Crystal  Symmetry  System  Method  Remark  Result  measured
chalcopyrite cadmium germanium arsenide  -  Cu replacing Cd, 12.5% Cu  HSE06  -  calculated largest energy gap near the Fermi level 0.434 eV; calculated HOMO-LUMO gap 0.000 eV  undoped CdGeAs2 (chalcopyrite, I-42d): band gap = 0.53 eV (298 K)
M-type gadolinium tantalate  -  Na replacing Gd, 1 in 4  PBEsol  -  calculated largest energy gap near the Fermi level 3.036 eV; calculated HOMO-LUMO gap 0.000 eV  -
CuO$_8$P$_2$Sr$_2$  #12  -  HSE06  not the ground state; doubtful  calculated largest energy gap near the Fermi level 3.672 eV  -
indium gallium telluride (InGa$_4$Te$_7$)  #31  neutral missing Ga atom (site 1 of 2), 24-atom cell  LDA  doubtful  calculated largest energy gap near the Fermi level 0.243 eV  -
ZnO  P3m1  neutral O interstitial, 30-atom cell  PBEsol  -  calculated largest energy gap near the Fermi level 0.563 eV; calculated HOMO-LUMO gap 0.563 eV  undoped ZnO (wurtzite, P63mc): band gap = 3.2 eV
potassium silver cadmium sulfide (KAgCdS$_2$)  #13  -  r²SCAN  -  calculated largest energy gap near the Fermi level 2.358 eV; calculated HOMO-LUMO gap 2.358 eV  KAgCdS2 (alloy, P-3m1): band gap = 1.92 eV (diffuse reflectance)
magnesium aluminate spinel  #227  Se replacing O, 1 in 32  DD-RSH-CAM  -  calculated largest energy gap near the Fermi level 7.102 eV; calculated HOMO-LUMO gap 7.102 eV  -
cesium fluoride (CsF$_2$)  #139  Rb replacing Cs, 1 in 18  LDA  -  calculated largest energy gap near the Fermi level 1.894 eV; calculated HOMO-LUMO gap 1.894 eV  -
Ba$_2$BiCa$_2$OP  #107  K replacing Ba (6-fold site), 1 in 10  HSE06  -  calculated largest energy gap near the Fermi level 0.987 eV; calculated HOMO-LUMO gap 0.000 eV  -
scandium indium gallium nitride (ScInGaN$_3$)  #164  O replacing N (next to 3 Ga and 3 In), 1 in 24  r²SCAN  -  calculated largest energy gap near the Fermi level 1.755 eV; calculated HOMO-LUMO gap 0.000 eV  -
CdPb$_4$STe$_4$  #12  -  LDA  doubtful: the k-points may have missed a band edge, or a crossing of bands  calculated largest energy gap near the Fermi level 0.540 eV; calculated HOMO-LUMO gap 0.540 eV  -
M-yttrium niobate  -  H replacing O (4-fold site), 1 in 16  HSE06  -  calculated largest energy gap near the Fermi level 3.248 eV; calculated HOMO-LUMO gap 1.695 eV; total spin magnetic moment of the cell 1 μB; largest local spin magnetic moment μ$_{spin}$ 0.680 μB  undoped YNbO4 (C2/c): optical gap = 4.4 eV (luminescence excitation spectrum)
cadmium mercury zinc sulfide (Cd$_2$HgZnS$_4$)  #1  neutral missing Hg atom, 32-atom cell  DD-r²SCANH  doubtful: the moment doesn't fit the electron count, so bands are partly filled on this k-mesh  calculated largest energy gap near the Fermi level 1.647 eV; calculated HOMO-LUMO gap 0.000 eV; total spin magnetic moment of the cell 1 μB; largest local spin magnetic moment μ$_{spin}$ 0.212 μB  -
strontium calcium titanium oxide (SrCaTi$_2$O$_6$)  #121  neutral Sr-on-Ca antisite defect, 40-atom cell  N12  -  calculated largest energy gap near the Fermi level 2.040 eV; calculated HOMO-LUMO gap 2.040 eV  -
KTlI2  R-3m  Cd substituting for Tl, 1 in 7  LDA  -  calculated largest energy gap near the Fermi level 1.502 eV; calculated HOMO-LUMO gap 0.095 eV  -
W4MoS6Te4  -  Br substituting for S (site 2 of 6) in a sheet, 1 in 18  r²SCAN  doubtful: the run may have ended in a false, metastable or unconverged electronic or spin state  calculated largest energy gap near the Fermi level 1.279 eV  -
magnesium mercury zinc telluride (Mg$_2$HgZn$_2$Te$_5$)  #44  neutral Hg self-interstitial, 30-atom cell  PBEsol  -  calculated largest energy gap near the Fermi level 0.869 eV; calculated HOMO-LUMO gap 0.869 eV  -
S$_3$Sn$_2$Te  -  Bi replacing Sn (next to 4 S and 2 Te) in a sheet, 1 in 12  HISS  -  calculated largest energy gap near the Fermi level 0.830 eV; largest local spin magnetic moment μ$_{spin}$ 0.198 μB  -
ScSbSe2Te  P1  -  rVV10  -  calculated largest energy gap near the Fermi level 0.725 eV; calculated HOMO-LUMO gap 0.725 eV  -
barium calcium hafnium oxide (BaCaHf$_2$O$_6$)  #44  N replacing O (site 2 of 3), 1 in 18  BEEF-vdW  -  calculated largest energy gap near the Fermi level 2.696 eV; calculated HOMO-LUMO gap 0.606 eV  -
beryllium zinc selenide (BeZnSe$_2$)  #26  -  r²SCAN  -  calculated largest energy gap near the Fermi level 2.980 eV; calculated HOMO-LUMO gap 2.980 eV  -
silver gallium aluminum selenide (Ag$_3$Ga$_2$AlSe$_6$)  #82  Tl replacing Ga (site 2 of 3), 1 in 4  HSE12s  -  calculated largest energy gap near the Fermi level 1.473 eV; calculated HOMO-LUMO gap 1.473 eV  -
strontium lanthanum niobium nitride (Sr$_2$LaNbN$_4$)  #31  -  DD-r²SCANH  -  calculated largest energy gap near the Fermi level 3.174 eV; calculated HOMO-LUMO gap 3.174 eV  -
barium vanadium oxide (Ba$_2$VO$_4$)  #14  -  HSE06  doubtful  calculated largest energy gap near the Fermi level 2.572 eV  -